| crystal | symmetry | system | method | result | experiment |
|---|---|---|---|---|---|
| tetragonal germanium disulfide | I-42d | -1.5% axial strain in the [001] direction | HSE | cell volume per atom 24.7 Å³ per atom | unstrained GeS2 (I-42d): volume 22.88 Å³/atom (diffraction) |
| monoclinic Sc4SiGe3 | Cm | - | HSE | calculated E_g 0.00 eV | - |